[GGA-PBEsol] BaAl2RuO6 [P21/m] (remark: doubtful): highest spin magnetic moment among all atomic sites = 1.419 μ_B
[PW91] CoPdSi4 [#141]: electronic DOS in a window of about ±0.4 eV centered on the Fermi energy = 0.215 states/eV per atom
[GGA-PBEsol] Al7N2P3As2 [#44]: longest N–X distance (X = first-shell neighbor) = 2.031 angstrom
[SevenNet-0 (machine-learned potential)] HfTiSi4 [Amm2]: formation energy = -0.59 eV atom⁻¹
[SevenNet-l3i5 (machine-learned potential)] NiAs-type molybdenum mononitride, ε_biax = -1.6% in the (11-20) plane: mean atomic volume = 10.1 A^3/atom; vs measured: unstrained MoN (P63mc): volume 10.01 Å³/atom (diffraction)
[GGA-PBE] Mo12NiSi3 [Pmmm]: lattice parameter a = 4.900 angstrom, lattice parameter b = 4.901 angstrom, lattice parameter c = 9.806 angstrom
[PBE+D3(BJ)] ordered TaMoS2.5Se1.5 [#6], ε_biax = -0.5% in the (001) plane: mean atomic volume = 18.8 A^3/atom
[PBE+D4] AlB3N4 [#44] (remark: doubtful): hole eff. mass (directional harmonic avg.) = 1.125 m₀